Simulation summary

Within DFT-PBE, a (11-20) surface slab of In2PSb (~9 Å thick ({110} of the parent cubic lattice), outermost Sb replaced by As) is found to have a theoretical direct band gap of 0.832 eV.

RuTiO3 (R3c, rhombohedral) was studied in LAK, where its directionally averaged hole effective mass (harmonic mean) equals 1.079 m_0.

Within DFT-PBEsol, the (11-20) surface of 211 MAX phase AlZr2C (film thickness 6.5 Å) (remark: doubtful: it includes the strain energy of another functional's geometry) is found to have a surface formation energy of 2.1 J m⁻².

Within DFT-PBE, Sb2Se3 (antimony selenide) (Pnma, orthorhombic) is found to have a theoretical largest gap near EF of 0.773 eV and a theoretical E_gap (HOMO-LUMO) of 0.773 eV. In experiments on it, the band gap is 1.2 eV (orthorhombic).

Within DFT-r2SCAN, a Fe substitutional on Zn (site 2 of 2) in Zn2CdMg2O5 (R3m, rhombohedral) (with 16.7% iron) is found to have a lattice parameter a of 3.272 Å, a lattice constant c of 40.96 Å and a per-atom volume change ΔV/V0 of 0.120 %.

The (100) surface of PdTiSi2 (P2_1/m, monoclinic) (film thickness 9.7 Å) was studied in DFT-PBEsol, where its average distance from each atom to its closest neighbor equals 2.434 Å, its film thickness (nucleus to nucleus) equals 8.293 Å and its closest atom–atom distance equals 2.368 Å.

Within WC, Sn3CuAu2 (P-31m, trigonal) is found to have an electronic density of states near the Fermi level (within about 0.4 eV) of 0.353 states/eV per atom.

Neutral O at an interstitial site in HfTa4C5 (tetratantalum hafnium pentacarbide) (C2/m, monoclinic) (simulation box of 30 atoms) was studied in DFT-PBEsol, where its largest host-atom relaxation distance equals 0.332 Å.

Sb substituting for Mo (site 2 of 2) in δ-MoN (P63mc) (1 in 16) was studied in DFT-PBE, where its lattice parameter a equals 5.791 Å, its lattice constant c equals 5.750 Å, its average bond length at the dopant site (6 nearest neighbors) equals 2.382 Å and its per-atom volume change ΔV/V0 equals 2.917 %.

Within DFT (LDA), a freestanding sheet of BiSbI6 (P312, trigonal) (layer number N = 1) is found to have an energy of cleavage of 0.2 J m⁻².

Within DFT-PBE, a Bi substitutional on W in MoWTaN3 (R3, rhombohedral) (+0.75% (0001) epitaxial strain, dopant fraction 1/4) is found to have an electronic density of states near the Fermi level (within about 0.4 eV) of 0.438 states/eV per atom.

Within PBE+D3(BJ), a sheet of InGaSSe (R3m) (1 layer) is found to have a formation energy from the elements of -0.5 eV per atom.

Ga2Al3As5 (Cm) was studied in DFT-r2SCAN, where its lattice parameter a equals 6.950 Å, its cell length b equals 4.013 Å and its lattice constant c equals 16.52 Å.

Within PET-OMat-S (machine-learned potential), MnSiSb2 (P3m1, trigonal) is found to have an elastic stiffness coefficient c44 of 4.37 GPa.

PdPtSi (I-4m2, tetragonal) was studied in LAK, where its electronic density of states near the Fermi level (within about 0.4 eV) equals 0.369 states/eV per atom.

A neutral V vacancy in MoVS3Se (P3m1) (24-atom cell, from the pure elements) was studied in PBE+D3(BJ), where its formation energy equals 5.4 eV.

Al4AsP2Sb (Pmm2) was studied in DFT-PBE (remark: doubtful), where its low-frequency dielectric constant equals 12.

Within DFT-PBE, TaGeSi (P3_212, trigonal) is found to have an electronic density of states near the Fermi level (within about 0.2 eV) of 0.390 states/eV per atom.

Within PW91, a neutral Ge-site vacancy in rutile germanium dioxide (P4_2/mnm, tetragonal) (simulation box of 24 atoms) (remark: doubtful: the moment doesn't fit the electron count, so bands are partly filled on this k-mesh) is found to have a theoretical largest gap near EF of 1.831 eV and a theoretical E_gap (HOMO-LUMO) of 0.000 eV. In experiments on undoped GeO2 (rutile, P42/mnm), the band gap is 4.68 eV (10 K, optical absorption).

Within r2SCAN+rVV10, a sheet of CdI2-type FeBr2 (P-3m1) (2 layers) is found to have a WF of 5.3 eV.

Within DFT-PBE, the (100) surface of Cu2Sb-type MnAlGe (P4/nmm) (7.7 Å film) (remark: doubtful: it includes the strain energy of another functional's geometry) is found to have a surface formation energy of 1.4 J m⁻².

Within DFT (LDA), the (110) surface of CsI (cesium iodide) (Fm-3m, cubic) (film thickness 8.1 Å) is found to have an E_vac − E_VBM of 5.2 eV. In experiments on CsI (Pm-3m), the ionisation energy is 6.45 eV (photoelectric threshold).

The (100) surface of Mg2ZnO3 (P21/m) (5.1 Å film) was studied in DFT (LDA), where its EA equals 5.7 eV.

A neutral Co-site vacancy in B2 CoBe (simulation box of 32 atoms) was studied in DFT-PBE (remark: doubtful: the average over energy may be far from the value at the Fermi level itself, and can even change the other way), where its electronic density of states near the Fermi level (within about 0.4 eV) equals 0.877 states/eV per atom and its spin polarization ratio near the Fermi energy equals -46.44 %.